Computed values

| Compound | Symmetry | Functional | Remark | Calculated energy gap [eV] | experiment |
|---|---|---|---|---|---|
| C6F6Na4O12Sn4 | #2 | HSE06 hybrid DFT | - | 3.36 | - |
| BeN4Ti3 | #160 | r2SCAN+rVV10 | - | 0.00 | - |
| AlRhO3 | R-3 | DD-r2SCANH with spin-orbit coupling | - | 3.73 | - |
| AgCl4Ga | #112 | r2SCAN+D4 | - | 3.64 | - |
| BaHgSe2 | Cmc21 | G0W0 with spin-orbit coupling | - | 1.78 | BaHgSe2 (Pmc21): band gap 1.56 eV (optical diffuse reflectance spectroscopy) |
| ThSbSe | P4/nmm | r2SCAN meta-GGA | - | 0.00 | - |
| HoIS | #59 | HSE06 hybrid DFT | 4f levels left out | 3.35 | - |
| Ba(N3)2 | I4/mmm | HSE06 hybrid DFT | - | 4.57 | - |
| tetragonal OSZr | #129 | evGW0 | - | 1.92 | - |
| Cl2Ge | #92 | HSE06 hybrid DFT | - | 3.23 | - |
| CsCuSe | #63 | DD-r2SCANH with spin-orbit coupling | - | 3.38 | - |
| CsAu2Bi | P4/nmm | r2SCAN+rVV10 | - | 0.70 | - |